First-principles data

Within PBEsol, CdTiSb2 (space group P3m1) is found to have an average Fermi velocity of 2.060 10⁵ m/s.

Within rev-vdW-DF2, VNbRu2N4 (space group Cm) ((001) in-plane biaxial strain of +2.4%, no out-of-plane cell relaxation) is found to have a computed band gap of 0.0 eV.

YLuO3 (space group P3m1) (+1.5% biaxial strain in the (0001) plane) was studied in PBE, where its unit cell dimension a equals 3.692 angstrom, its c equals 5.770 angstrom, its density ρ equals 7.603 g/cm³, its average nearest-neighbour interatomic distance equals 2.279 angstrom, its shortest Lu–neighbor distance in the first coordination shell equals 2.196 angstrom and its maximum first-shell Lu–neighbour separation r_max equals 2.242 angstrom.

Within LDA, PtMo2TiTe8 (space group Pmm2) (remark: doubtful: it includes the strain energy of another functional's geometry) is found to have a formation energy from the elements of -0.3 eV atom⁻¹.

NbAs (space group I41md) (on the lattice of NbP) was studied in PBEsol, where its isotropic shear modulus μ (Hill approximation) equals 109.2 GPa, its E_Hill equals 288.5 GPa, its stiffness matrix element C11 equals 416.3 GPa, its stiffness matrix element C12 equals 243.3 GPa, its stiffness matrix element C13 equals 201.8 GPa and its stiffness matrix element C33 equals 323.3 GPa.

VCl2 (vanadium(II) chloride) (space group C2/m) ((001) in-plane biaxial strain of +1.5%) was studied in PBE+D3(BJ), where its unit cell dimension a equals 5.916 angstrom, its length of lattice vector b equals 3.636 angstrom, its c equals 5.724 angstrom, its density ρ equals 3.288 g/cm³, its average nearest-neighbour interatomic distance equals 2.456 angstrom and its shortest V–neighbor distance in the first coordination shell equals 2.456 angstrom. Experimentally, unstrained VCl2 (hexagonal, P-3m1) has a density of 3.09 g/cm³.

wurtzite aluminum phosphide ((11-20) in-plane biaxial strain of -1.2%) was studied in r2SCAN, where its out-of-plane strain normal to (11-20) equals 0.815 %.

Within PBE, PtAl2 (space group P4/mmm) is found to have a mean density of states in a window of roughly ±0.2 eV centred on EF of 0.415 states/eV per atom and an average Fermi velocity of 8.099 10⁵ m/s.

VHfO4 (space group P21) (FM) was studied in PBE, where its volume equals 10 Å³ per atom.

Within EAM (force field), Al2Cu2Pt (space group R3m) (remark: doubtful: it relaxed to a cell whose proportions differ from the given one's by over 8%) is found to have a softest optical mode frequency at q = 0 (negative if unstable) of 49.41 1/cm.

wurtzite ZnSe (space group P63mc) was studied in LDA, where its K0 equals 71 GPa. As measured, ZnSe (F-43m) has a bulk modulus of 62.4 GPa.

Within GFN1-xTB (tight binding), B20 CoSi (space group P213) (-4.5% uniaxial strain along [110], other dimensions held) is found to have an E_strained − E_unstrained of 24.56 meV atom⁻¹ and a uniaxial tensile stress (negative in compression) of -16.34 GPa.